Calculated properties

Formula  Symmetry  System  Theory  Remark  Result  experimental value
orthorhombic Al2YN3 (110)  Cmc21  15.0-Å-thick slab  HSE06@PBE  -  computed direct band gap 3.175 eV  -
trigonal Zn5CdO6  P3m1  In atom occupying a Zn lattice site (InZn) (site 2 of 5), x_In = 20%  DFT (PBE)  doubtful  total spin magnetic moment of the cell 0.188 μB; largest on-site spin moment 0.047 μB  -
orthorhombic Nb2O5 (010)  Pmmn  19.3-Å-thick slab  DFT-LDA  -  valence band maximum below the vacuum level 6.02 eV  Nb2O5 (phase not stated): ionisation energy 7.79 eV
trigonal ordered Sn0.25Si0.75 (11-20)  P3m1  H-terminated 4.1 Å slab  DFT (PBE)  -  CBM depth below vacuum 2.86 eV  -
orthorhombic VWO4  Cmmm  -  DFT (PBEsol)  not the ground state  E_form -2.22 eV/atom  -
B1 PbS (001)  -  14.8-Å-thick slab  DFT (PBEsol)  -  specific surface energy 0.27 J/m^2  -
Cs2SnGeCl6  P4/mmm  -  DFT (PBEsol)  -  E_form -1.43 eV/atom  -
layered hexagonal AlN  -  -  DFT (PBE)  -  volume per atom 9.9 Å3/atom  AlN (P63mc): volume 10.43 Å³/atom (diffraction)